{"compound": "CoSnCl4F2", "space_group": "P-1", "method": "HSEsol", "maximum atom-resolved spin moment [μ_B]": 2.661, "mixing energy relative to CoSnF6 and CoSnCl6 in the R-3 structure [meV per atom]": 32.24}
{"compound": "infinite-layer SrCuO2", "space_group": "P4/mmm", "system": "+1.5% uniaxial strain along [100]", "method": "PET-OMAD-S (machine-learned potential)", "total energy per atom referenced to zero strain [meV per atom]": 1.648, "σ (uniaxial, tension positive) [GPa]": 2.691}
{"compound": "Ti3C2Sn MAX phase", "space_group": "P63/mmc", "method": "DFT-PBEsol", "E_f [eV per atom]": -0.89}
{"compound": "Li2ThSnSe4", "space_group": "P2/m", "method": "rVV10", "conduction-band effective mass [m_e]": 0.78}
{"compound": "Au1 Cu1 Ti1 Zn1", "space_group": "F-43m, #216", "method": "DFT-PBEsol", "E_f [eV per atom]": -0.28}
{"compound": "Ge2 Mo3 Si1 Ti3", "space_group": "P-62m, #189", "method": "DFT-r2SCAN", "DOS near EF (about ±0.4 eV) [states/eV per atom]": 0.727}
{"compound": "Cu2 Pt3", "space_group": "P-3m1, #164", "system": "in the Cu2Al3 lattice", "method": "LAK", "DOS near EF (about ±0.2 eV) [states/eV per atom]": 1.207}
{"compound": "I1 S1 Sc1", "space_group": "R-3m, #166", "method": "rev-vdW-DF2", "K0 [GPa]": 27}
{"compound": "In4 O9 Sr3", "space_group": "R32, #155", "method": "SevenNet-l3i5 (machine-learned potential)", "E_f [eV per atom]": -1.99}
{"compound": "hexagonal WSi2", "space_group": "P6222", "method": "DFT (LDA)", "mean atomic volume [A^3/atom]": 13.1, "measured": "WSi2 (I4/mmm): volume = 13.48 Å³/atom (diffraction)"}
{"compound": "SrTiO3", "space_group": "R-3", "method": "PBEsol+DMFT", "largest lasting magnetic moment of any d shell in the paramagnetic regime [μ_B]": 0.051, "largest instantaneous d-shell magnetic moment [μ_B]": 1.165}
{"compound": "S1 Se7 Ti4", "space_group": "Cm, #8", "method": "r2SCAN+rVV10", "ρ [g/cc]": 4.859, "mean nearest-neighbour (NN) spacing [Å]": 2.514, "cell length a [Å]": 25.47, "b [Å]": 3.520, "unit-cell edge length c [Å]": 6.092, "angle β between the conventional lattice vectors a and c [deg]": 103.8}
{"compound": "S1 Se1 Si1", "space_group": "I212121, #24", "method": "PBEsol+D3", "mixing energy relative to SiS2 and SiSe2 in the I-42d structure [meV per atom]": 5.548}
{"compound": "F1 Ga1 Mo1 O4", "space_group": "P4/nmm, #129", "system": "under 8 GPa pressure", "method": "GW (G0W0 from HSE06)", "calculated smallest valence-to-conduction band gap at the same k-point [eV]": 6.149}
{"compound": "As1 Ga3 N2", "space_group": "Cmc21, #36", "method": "PET-OMAD-S (machine-learned potential)", "frequency of the highest optical mode at Γ in the computed cell [cm⁻¹]": 584.3, "mixing energy relative to GaN and GaAs in the P63mc structure [meV per atom]": 159.0}
{"compound": "PtGaF6", "space_group": "C2/m", "method": "DFT-HSE06", "remark": "doubtful: the average over energy may be far from the value at the Fermi level itself, and can even change the other way", "DOS near EF (about ±0.2 eV) [states/eV per atom]": 0.602}
{"compound": "CaCu2Au3", "space_group": "P6/mmm", "method": "DFT-PBEsol", "mean atomic volume [A^3/atom]": 18.0}
{"compound": "O2 Ru1", "space_group": "P42/mnm, #136", "method": "DFT-PBEsol", "resistivity ρ at 300 K [μΩ cm]": 39.1, "measured": "resistivity = 35.2 μΩ cm (rutile, 300 K)"}
{"compound": "Fe2CoGe", "space_group": "P4/mmm", "method": "DFT-r2SCAN", "net magnetic moment μ [μB per atom]": 1.83, "measured": "Fe2CoGe (F-43m): saturation moment per atom = 1.25 μB (polycrystal, 5 K, SQUID magnetometry at 5 T)"}
{"compound": "In1 N4 Sc3", "space_group": "P-43m, #215", "method": "DFT-HSE06", "mixing energy relative to InN and ScN in the F-43m structure [meV per atom]": -4.852}
{"compound": "Ag1 Be1 Cu1 Ge1 Te4", "space_group": "I-4, #82", "method": "rVV10", "remark": "doubtful: it includes the strain energy of another functional's geometry", "mixing energy relative to BeCu2GeTe4 and BeAg2GeTe4 in the I-42m structure [meV per atom]": 4.061}
{"compound": "Ag1 Co2 Ni3", "space_group": "P4/mmm, #123", "system": "-0.75% biaxial strain parallel to (001)", "method": "EAM (force field)", "remark": "without LO-TO splitting", "highest Γ-point phonon frequency [cm⁻¹]": 298}
{"compound": "K1 Na2 P1", "space_group": "Fm-3m, #225", "method": "DFT (LDA)", "mean atomic volume [A^3/atom]": 21.6}
{"compound": "In1 Ti1", "space_group": "P4/mmm, #123", "method": "DFT (LDA)", "lowest ω_opt(Γ) (< 0 if imaginary) [cm⁻¹]": 178.5}
{"compound": "Ag2 La2 N3 O1", "space_group": "Pm, #6", "method": "DFT-r2SCAN", "DOS near EF (about ±0.2 eV) [states/eV per atom]": 0.415, "Hill shear modulus [GPa]": 47.91, "E_VRH [GPa]": 122.5, "Poisson's ratio (Voigt–Reuss–Hill average)": 0.278, "polycrystalline longitudinal sound velocity [km s⁻¹]": 4.538, "polycrystalline transverse sound velocity [km s⁻¹]": 2.515}
{"compound": "VMo7", "space_group": "P4/mmm", "method": "DFT-r2SCAN", "DOS near EF (about ±0.2 eV) [states/eV per atom]": 0.536}
{"compound": "Se1 Zn1", "space_group": "R3m, #160", "system": "+2% biaxial strain parallel to (0001)", "method": "DFT-HSE06", "calculated band gap Eg [eV]": 2.16, "measured": "unstrained Se1 Zn1 (F-43m): band gap = 2.8 eV (bulk)"}
{"compound": "Co1 La2 Ni1 Rh2", "space_group": "C2/m, #12", "system": "+1.6% uniaxial strain parallel to [010]", "method": "MACE-MPA-0 (machine-learned potential)", "remark": "without LO-TO splitting", "highest Γ-point phonon frequency [cm⁻¹]": 205}
{"compound": "MgAgGaSe3", "space_group": "Cm", "method": "PET-OMat-S (machine-learned potential)", "mean atomic volume [A^3/atom]": 26.3}
{"compound": "Se3 Ta1 Te1 W1", "space_group": "P3m1, #156", "system": "+1.5% biaxial strain parallel to (0001)", "method": "TASK", "DOS near EF (about ±0.2 eV) [states/eV per atom]": 0.422}
{"compound": "Ge1 Pd1 Ti1", "space_group": "P-62m, #189", "system": "+2.4% biaxial strain parallel to (0001)", "method": "SevenNet-0 (machine-learned potential)", "mean atomic volume [A^3/atom]": 16.1, "measured": "unstrained Ge1 Pd1 Ti1 (P-62m): volume = 15.52 Å³/atom (293 K, diffraction)"}
{"compound": "Al1 Cs1 F4", "space_group": "P4/mmm, #123", "method": "DFT-HSE06", "calculated band gap Eg [eV]": 9.41}